DFT results

Q: What does r²SCAN give for CaV2O6 (C2/m)?
A: The lattice constant b is 3.637 Å, the lattice constant c is 7.130 Å, the density is 3.098 g/cm³, the mean distance to the nearest neighbour is 1.774 Å, the β of the conventional cell is 103.5 ° and the shortest distance from O to its first shell of neighbours is 1.621 Å.
Measurements on CaV2O6 (C2/m) find a = 10.063, b = 3.674, c = 7.04 Å (powder, synchrotron X-ray diffraction, on the paper's own axes).

Task: estimate the r2SCAN+D3(BJ) result for SeICl (P1, No. 1) (remark: doubtful).
Answer: lattice constant b 6.063 Å